DFT results

- Ni5ZrO4(BO3)2 (Pmc21): r2SCAN+U heat of formation -2.0 eV per atom
- PbHg₃Mg₄Si₈P₁₆ (I4̄): r2SCANh heat of formation -0.3 eV per atom
- Na₆ZnZr₃Si₂O₂₄P₄ (P1): r2SCAN+rVV10 heat of formation -2.8 eV per atom
- Mo₈ZnO₁₀ (Cc): r2SCAN+U heat of formation -1.4 eV per atom
- GaHf (Pnma): DFT (PBEsol) heat of formation -0.6 eV per atom
- GaPt₄BaGe (Cmmm): r2SCAN+rVV10 heat of formation -0.7 eV per atom
- CdBe₁₅Ge₁₆P₃₂ (P4̄): HSE06 hybrid DFT heat of formation -0.3 eV per atom
- Pb₄GeTeS₄ (R3̄m): r2SCAN+rVV10 heat of formation -0.5 eV per atom
- Co₂Te₃O₈ (C2/c): r2SCAN+rVV10 heat of formation -1.2 eV per atom [observed: formation enthalpy = -1514 kJ/mol, or -1.207 eV/atom (powder, 298.15 K, acid-solution calorimetry in 5 N HCl)]
- kesterite-type ZnCu₂SiTe₄: r2SCAN+rVV10 heat of formation -0.2 eV per atom
- Ru₂BaSb₂ (I4/mmm): r2SCAN+rVV10 heat of formation -0.5 eV per atom
- Al₃V₂ (C2/m): r2SCAN meta-GGA heat of formation -0.3 eV per atom
- Sc₅Si₂Sb₂ (Cmce): r2SCAN+rVV10 heat of formation -1.0 eV per atom
- InBaSb (P4/nmm): r2SCAN+rVV10 heat of formation -0.7 eV per atom
- TiNF (titanium nitride fluoride) (Pmmn): vdW-DF-cx heat of formation -2.3 eV per atom
- Ag₂BaSiTe₄ (I222): r2SCAN meta-GGA heat of formation -0.6 eV per atom
- (NO2)8PaSb7F48 (Immm): optB86b-vdW heat of formation -1.8 eV per atom
- AlIrU (P6̄2m): r2SCAN+rVV10 heat of formation -0.7 eV per atom
- SnPd₆Mg (P4/mmm): r2SCAN meta-GGA heat of formation -0.5 eV per atom
- Rb₅O₂ (C2/m): r2SCAN+rVV10 heat of formation -0.9 eV per atom
- TbPt2CuGa2 (Cmmm): r2SCAN meta-GGA heat of formation -0.8 eV per atom
- InPd₂ (Pnma): r2SCAN meta-GGA heat of formation -0.6 eV per atom [observed: formation enthalpy = -181.2 kJ/mol (powder, 320 K, liquid-tin solution calorimetry)]
- MoDy₃O₇ (C222₁): r2SCAN meta-GGA heat of formation -3.4 eV per atom
- Pd₄La₃Ge₄ (Immm): r2SCAN meta-GGA heat of formation -1.0 eV per atom